Compound	Symmetry	System	observed	Functional	Remark	Result
CsNa2BP2	Cm	-	-	r2SCAN+rVV10	-	calculated density 2.45 g cm⁻³; ΔE vs. competing phases 62 meV atom⁻¹; cohesive energy of the solid 3.21 eV/atom
3R-LaCuO₂	-	-	-	DD-r2SCANH with spin-orbit coupling	-	DD-r²SCANH direct–fundamental gap difference Eg,dir − Eg 0.03 eV
K₄ZnP₂	R3̄m	-	-	DFT-PBE	-	total magnetic moment per atom 0.0 Bohr magnetons per atom
LiSr₂Rh₃	R3̄m	-	-	DFT-PBEsol	the magnetic order is undecided	largest atom-resolved magnetic moment 0.26 μ_B; magnetization 0.00 T; absolute DOS spin polarization at EF 0.0 %; energy gain of the FM state over the most stable alternative spin configuration -1 meV per magnetic atom
Cs₂WCl₄F₂	I4/mmm	-	-	r2SCAN+rVV10	-	total magnetic moment per atom 0.0 Bohr magnetons per atom
Sc4AuTe2	I4/mcm	-	-	DFT-PBE	-	calculated density 6.13 g cm⁻³; cohesive energy of the solid 4.29 eV/atom; N(EF) 0.98 per eV per atom
MoF3	R-3c	transition: Néel	Néel temperature 185 K	r2SCAN fit to orders, Monte Carlo	-	T_N (fit to magnetic configurations) 135 K
MgScVO4	Imma	-	-	hybrid DFT (HSE06)	-	calculated Eg^dir 3.12 eV
Cs₂Os₂O₉	Cm	-	-	DFT (r2SCAN)	-	volume per atom 20 Å3/atom
Ba3CaTa2O9	P-3m1	-	-	DFT (r2SCAN)	-	volume per atom 15 Å3/atom
NaBiMn₂O₆	R3	-	-	r2SCAN+rVV10	-	largest atom-resolved magnetic moment 2.44 μ_B; magnetization 0.00 T; energy gain of the FM state over the most stable alternative spin configuration -35 meV per magnetic atom
ReCl₅	C222₁	-	-	r2SCAN+rVV10	-	maximum spin polarization of the current over all directions 0.0 %; max. AM spin splitting 0.00 eV; average AM spin splitting 0.000 eV; energy of the lowest non-altermagnetic order relative to the lowest altermagnetic order -13.4 meV per magnetic atom
Mo₂MnRu₄Sn	P4/mmm	-	-	DFT (r2SCAN)	-	volume per atom 15 Å3/atom
PO₂Cl₃	P2₁	-	-	DFT (r2SCAN)	-	calculated Eg^dir 4.06 eV
Ba2Sr5I12	P-3m1	-	-	DFT (r2SCAN)	-	ΔE vs. competing phases 58 meV atom⁻¹; cohesive energy of the solid 3.32 eV/atom
Lu₂ZnHfO₆	Cmc2₁	-	-	r2SCANh	-	calculated Eg^dir 5.00 eV; calculated band gap including spin-orbit coupling 4.99 eV; calculated density 9.61 g cm⁻³; ΔE vs. competing phases 34 meV atom⁻¹
Cs2CaBi3	P63/mmc	-	-	DFT-PBE	-	total magnetic moment per atom 0.0 Bohr magnetons per atom
K2S2O7	P1	-	K2S2O7 (monoclinic, C2/c): density 2.512 g/cm³	hybrid DFT (HSE06)	-	calculated Eg^dir 7.18 eV; calculated density 2.24 g cm⁻³
CaF₂·5H₂O	P1	-	-	r2SCAN+D3	-	calculated density 1.78 g cm⁻³; ΔE vs. competing phases 34 meV atom⁻¹
CdCo2O4	Fd-3m	-	-	hybrid DFT (HSE06)	-	calculated energy gap 3.7 eV
K₂SnO₂F₂	I4/mmm	-	-	an optimally tuned hybrid (PBE-based, with a spin-orbit correction)	-	min. direct gap minus Eg (optimally tuned hybrid DFT) 1.05 eV
CoVO₃	Cc	-	-	r2SCAN+U	-	calculated density 5.29 g cm⁻³; ΔE vs. competing phases 59 meV atom⁻¹
Zr₂CuIn₅	I4/mmm	-	-	DFT-PBE	-	volume per atom 21 Å3/atom
CsAu₃S₂	R3̄m	-	-	DFT (r2SCAN)	-	calculated density 5.95 g cm⁻³; ΔE vs. competing phases 49 meV atom⁻¹; cohesive energy of the solid 3.33 eV/atom